With r2SCAN+rVV10, we obtain for PtIn₆Ga₂O₈ (No. 225) a formation energy of -1.71 eV/atom. Calculations on CuVO₃ (No. 69) with r²SCAN yield a high-frequency dielectric constant of 5.55. Calculations on YSiTe₃ (No. 148) with optB86b-vdW yield a ρ_calc of 5.09 g/cc and a ΔE vs. competing phases of 15 meV per atom. With r2SCAN+rVV10, we obtain for SiAsH (P21/m) a formation energy of -0.01 eV/atom. Calculations on CaHf(BO3)2 (R-3) with r²SCAN yield a ρ_calc of 4.97 g/cc, a ΔE vs. competing phases of -2 meV per atom and an atomisation energy per atom of 6.98 eV/atom. Calculations on Ni5Al4Sn (P4/mmm) with PBEsol yield a ρ_calc of 6.93 g/cc and a DOS(E_F) of 0.41 per eV per atom. Calculations on Ba₂LaTaO₆ (No. 12) with HSE06 yield a formation energy of -3.19 eV/atom. With r²SCAN, we obtain for Li2SrGeO4 (I-42m) a high-frequency dielectric constant of 3.08, a frequency of the lowest Γ-point optical mode of 173 cm⁻¹, a top of the phonon spectrum at Γ with the LO–TO correction applied of 795 cm⁻¹ and a mean polar phonon frequency of 251 cm⁻¹. Calculations on SrNbO3F (Cmc21) with PBEsol yield a volume of 14.2 Å³ per atom. With r2SCAN+rVV10, we obtain for Na₃AgBi₄ (No. 123) a formation energy of -0.22 eV/atom. Calculations on BaHgS2 (Pmc21) with r2SCAN+rVV10 yield a ρ_calc of 5.91 g/cc, a ΔE vs. competing phases of 19 meV per atom and an atomisation energy per atom of 3.66 eV/atom. In experiments on BaHgS2 (Pmc21), the density is 5.92 g/cm³ (measured density). With DD-r2SCANH with spin-orbit coupling, we obtain for CdAlSbTe (No. 156) a theoretical band-gap energy of 1.72 eV. Calculations on TlReO₄ (No. 141) with r²SCAN yield a magnetization M of 0.00 μ_B/atom. With a calculation of effective masses (r2SCAN on HSE06's structure, without spin-orbit coupling), we obtain for BiCuOS (No. 129) a mean hole effective mass m_h* of 1.02 m_0, an electron density-of-states effective mass of 0.33 m_0, a smallest principal value of the conduction-band effective mass tensor of 0.25 m_0, a largest principal value of the conduction-band effective mass tensor of 0.69 m_0, an interband spacing to the next-higher band at the electron band edge of 0.20 eV and a valence-band DOS effective mass of 3.26 m_0. With r²SCAN, we obtain for LaC₆ (No. 166) a volume of 11.1 Å³ per atom. With r2SCAN+rVV10, we obtain for RaInSn4 (P6/mmm) a formation energy of -0.29 eV/atom. Calculations on RuPdAs₄ (No. 43) with PBEsol yield a volume of 17.5 Å³ per atom. With r²SCAN, we obtain for MgCrO4 (Cmcm) a magnetization M of 0.00 μ_B/atom. With HSE06, we obtain for Li₂LuSbS₄ (No. 166) a magnetization M of 0.00 μ_B/atom. With scattering in proportion to the density of states in r2SCAN with spin-orbit coupling, we obtain for Bi₂SCl (No. 166) (temperature: 300, doping: 20) an n-type Seebeck coefficient S (n = 10²⁰ cm⁻³, T = 300 K, scattering rate ∝ DOS) of -4 uV/K and a thermopower at p = 10²⁰ cm⁻³ and T = 300 K with a scattering rate proportional to the density of states of 45 uV/K. With r2SCAN+U, we obtain for α-NaFeO₂ a magnetization M of 0.00 μ_B/atom. Experiment gives NaFeO2 (R-3m) a saturation moment per atom of 1.25 μB (in a saturating field, pulsed-field magnetization to 25 T). Calculations on La₂Zn (No. 140) with r²SCAN yield a volume of 28.5 Å³ per atom. With HSE06, we obtain for Pb2BeTeO6 (Fm-3m) a theoretical band-gap energy of 2.59 eV. Calculations on NaBiSe₂ (No. 166) (temperature: 300, doping: 20) with a constant relaxation time in r2SCAN with spin-orbit coupling yield an n-type Seebeck coefficient S (CRTA, n = 10²⁰ cm⁻³, T = 300 K) of -60 uV/K and a CRTA Seebeck coefficient α at a p-type carrier density of 10²⁰ cm⁻³ and 300 K of 329 uV/K. Calculations on TaMoS₄ (No. 187) with r²SCAN yield a magnetization M of 0.10 μ_B/atom. Calculations on CaSiN₂ (No. 122) with a fit to the RPA's screening (on r2SCAN's bands) yield a screening parameter of 1.43 Å⁻¹. With r2SCAN+rVV10, we obtain for KNaBe₂F₆ (No. 1) a frequency of the lowest Γ-point optical mode of 61 cm⁻¹ and a top of the phonon spectrum at Γ with the LO–TO correction applied of 1019 cm⁻¹. Calculations on Li2Si7O15 (Aem2) with r2SCAN+rVV10 yield a ρ_calc of 2.35 g/cc, a ΔE vs. competing phases of 24 meV per atom and an atomisation energy per atom of 6.28 eV/atom. With r²SCAN, we obtain for BaPdBi (No. 187) a formation energy of -0.85 eV/atom. With r²SCAN, we obtain for NbS2Br2 (C2/m) a high-frequency dielectric constant of 5.46. Calculations on BaNd₃ON₃ (No. 123) with r²SCAN yield a formation energy of -1.80 eV/atom. With r2SCAN+rVV10, without spin-orbit coupling, we obtain for ZnGe₂Se₃ (No. 160) a conduction-band effective mass of 0.27 m_0.